| Compound | Symmetry | Theory | B$_{0}$ [GPa] | experimental value |
|---|---|---|---|---|
| HfAg$_{2}$ | P4/nmm | LDA | 144 | - |
| YNi$_{2}$Ga$_{4}$ | I4/mmm | PBEsol | 115 | - |
| Au3SnBiSb | Cmcm | MACE-MPA-0 (machine-learned potential) | 65 | - |
| Cs$_{4}$Li$_{4}$PoTe$_{3}$ | I4mm | PBEsol | 17 | - |
| In$_{2}$TaNbO$_{8}$ | P2 | MACE-MPA-0 (machine-learned potential) | 160 | - |
| FrAuSe | Cmcm | PBEsol | 14 | - |
| MgCd$_{3}$Zn$_{3}$Se$_{7}$ | R3m | PET-OMat-S (machine-learned potential) | 48 | - |
| B2 CoAl | Pm$\bar{3}$m | PET-OMAD-S (machine-learned potential) | 180 | bulk modulus 162 GPa |
| ordered Ti$_{1.5}$Hf$_{0.5}$In | P4/mmm | PET-MAD-S 1.6 (machine-learned potential) | 94 | - |
| Sr$_{2}$CdPbTe$_{4}$ | P2/m | PBEsol | 41 | - |
| Hf$_{2}$TaNbC$_{4}$ | I4/mmm | PET-OMat-S (machine-learned potential) | 264 | - |
| CaEu$_{5}$Zn$_{4}$Ga$_{2}$ | I4/mmm | PET-OMat-S (machine-learned potential) | 33 | - |
| LaNaSeTe | R$\bar{3}$m | SevenNet-l3i5 (machine-learned potential) | 36 | - |
| 1T-PtTe$_{2}$ | - | PET-OMAD-S (machine-learned potential) | 63 | - |
| TiNbRu2 | P4/mmm | HSE12 | 260 | - |
| BaAuAs | P$\bar{6}$m2 | HSE06 | 56 | - |
| Cs$_{2}$Li$_{4}$AsSb | Pmm2 | PBEsol | 18 | - |
| CsKGa$_{2}$S$_{4}$ | I422 | PBEsol | 28 | - |
| Hf$_{3}$Sb | Pm$\bar{3}$m | BEEF-vdW | 116 | - |
| Sc$_{3}$PdGa$_{2}$ | P4/mmm | PET-OMat-S (machine-learned potential) | 85 | - |
| InPCl$_{6}$ | P312 | vdW-DF-cx | 14 | - |
| Ag$_{3}$As | Pmmn | PBEsol | 109 | - |
| InGaAlN$_{3}$ | P6$_{3}$mc | PBEsol | 169 | - |
| MgNb$_{2}$O$_{6}$ | C2/m | PBEsol | 112 | - |